DFT results

(110) LiScIrSb surface (F-43m, no. 216), film 11.3 angstroms in thickness | DFT (PBEsol) | WF: 2.80 eV
Co2FeSi (Fm-3m, no. 225), substitutional antimony impurity at the silicon site, 1 of 8 replaced | r2SCAN meta-GGA | a: 5.655 angstrom | average bond length at the dopant site (8 nearest neighbors): 2.525 angstrom | relative change in volume per atom: 2.977 %
(010) Ti6VRh5 surface (Cmmm, no. 65), film 19.3 angstroms in thickness | GAM (remark: doubtful: it includes the strain energy of another functional's geometry) | surface formation energy: 2.11 J/m²
IrN2 (P2_1/c, no. 14) | r2SCAN meta-GGA | shortest interatomic distance d_min: 1.425 angstrom
BaIn4Sb2 (C2/m), (010) surface, 5.1 Å film | HSE06 hybrid DFT | theoretical bandgap energy: 0.00 eV
SrIrRh2Ga4 (R-3m), (10-10) surface, 4.8 Å film | DFT (PBEsol) | theoretical bandgap energy: 0.00 eV
(100) MgZn2SSe2 surface (I-4m2, no. 119), film 7.9 angstroms in thickness | r2SCAN meta-GGA | ionization potential (IP): 6.24 eV
GaN, thin (110)-oriented layer, ~8 Å thick | r2SCAN meta-GGA | theoretical bandgap energy: 0.00 eV
CdI2 (P-3m1, no. 164) | GLLB-SC | theoretical bandgap energy: 3.65 eV [measured: CdI2 (phase not stated): band gap 3.5 eV]
(110) Fr2ScAgCl6 surface (Fm-3m, no. 225), film 14.7 angstroms in thickness | HSE06 hybrid DFT | theoretical minimum vertical band gap: 4.779 eV
CrMnFeGa (F-43m, no. 216), substitutional tungsten impurity at the manganese site, 1 of 8 replaced | MACE-MPA-0 (machine-learned potential) | substitution energy E_sub: 1.09 eV
Nb2FeB2 (P4/mbm, no. 127) | HSE12s | net magnetic moment μ: 0.51 μB/atom
AcSbOSe2 (P4/nmm), sheet, 1 layer | DFT-LDA | CBM depth below vacuum: 5.12 eV
AsSeCl, neutral chlorine-site vacancy in a sheet, 36-site supercell | r2SCAN meta-GGA (remark: doubtful) | ionization potential (IP): 4.77 eV
Cu2ZnSiSe3Te (Cm), neutral Cu-on-Te antisite, 32-atom cell, from the pure elements | SevenNet-l3i5 (machine-learned potential) | formation energy E_f: 2.11 eV
PtGeS2Se (C2/m, no. 12), substitutional phosphorus impurity at the sulfur site (2-fold site), 8.33% P-doped | r2SCAN meta-GGA | total magnetic moment per cell: 1 μB | highest spin moment of any atom: 0.449 μB
(110) Nb2RuTe4 surface (C2/m, no. 12), film 10.6 angstroms in thickness | HSE06 hybrid DFT (remark: doubtful: it includes the strain energy of another functional's geometry) | surface formation energy: 0.69 J/m²
Mg4Pd2Sn5 (P2/m, no. 10) | HSE06 hybrid DFT | near-Fermi-level density of states (DOS, window half-width ≈ 0.4 eV): 0.323 states/eV per atom
CsFeGaF6 (P312), neutral F vacancy, 27-atom cell | r2SCAN meta-GGA | total magnetic moment per cell: 13 μB | highest spin moment of any atom: 3.761 μB
Mg6IrZn (I4/mmm), Cu substituting for Zn, 1 in 9 | optB88-vdW (remark: doubtful: it includes the strain energy of another functional's geometry) | substitution energy E_sub: -0.09 eV
HfTi5AlC3 (R3m, no. 160), neutral titanium-on-aluminum antisite, 40-site supercell | r2SCAN meta-GGA | average outward breathing displacement of the defect's nearest neighbours: 0.009 angstrom | largest host-atom relaxation distance: 0.039 angstrom
Pb2CdO2I2 (C2/m, no. 12), nanosheet, 1L | DFT-LDA | CBM depth below vacuum: 3.42 eV
CaTaGe (P4/nmm, no. 129), neutral interstitial carbon atom, supercell size: 24 atoms, reference: pure elements | HSE06 hybrid DFT (remark: doubtful: it includes the strain energy of another functional's geometry) | formation energy E_f: -0.71 eV
Ba2ZnBi2 (Cmc2_1, no. 36) | r2SCAN meta-GGA | atomic volume: 38.5 Å3/atom [measured: Ba2ZnBi2 (Ibam): volume 36.96 Å³/atom (200 K, diffraction)]
CoNi2Cu3 (Pm, no. 6) | r2SCAN meta-GGA | near-Fermi-level density of states (DOS, window half-width ≈ 0.4 eV): 0.717 states/eV per atom | spin polarization ratio near the Fermi energy: -54.60 % | highest spin moment of any atom: 1.971 μB
TaFeGe (P63mc) | SOGGA | near-Fermi-level density of states (DOS, window half-width ≈ 0.4 eV): 0.736 states/eV per atom | spin polarization ratio near the Fermi energy: -39.31 % | highest spin moment of any atom: 0.917 μB
Ti3TaC (C2/m, no. 12), substitutional phosphorus impurity at the carbon site, 1 of 6 replaced | r2SCAN+SOC (remark: doubtful: it includes the strain energy of another functional's geometry) | substitution energy E_sub: 0.53 eV
Cs2LaLuS4 (P-3m1, no. 164), neutral interstitial hydrogen atom, 32-site supercell | DFT (PBEsol) (remark: doubtful: the cell isn't fully relaxed) | total magnetic moment per cell: 0.558 μB | highest spin moment of any atom: 0.040 μB
Pd5Al2 (P-1, no. 2), neutral palladium-site vacancy (13-fold site), 28-site supercell | r2SCAN meta-GGA | near-Fermi-level density of states (DOS, window half-width ≈ 0.4 eV): 0.372 states/eV per atom
(100) SrCo2GeN surface (Cmcm, no. 63), film 7.8 angstroms in thickness | r2SCAN meta-GGA | theoretical bandgap energy: 0.00 eV
MgCdSSe (Pmn2_1, no. 31) | PET-OMAD-S+D3(BJ) (machine-learned potential) | atomic volume: 24.5 Å3/atom
WAlO4 (Cmmm, no. 65), substitutional silver impurity at the tungsten site, 1 of 4 replaced | DFT (PBEsol) (remark: doubtful: a missing or small moment may come from starting with too little spin, or none) | near-Fermi-level density of states (DOS, window half-width ≈ 0.4 eV): 0.073 states/eV per atom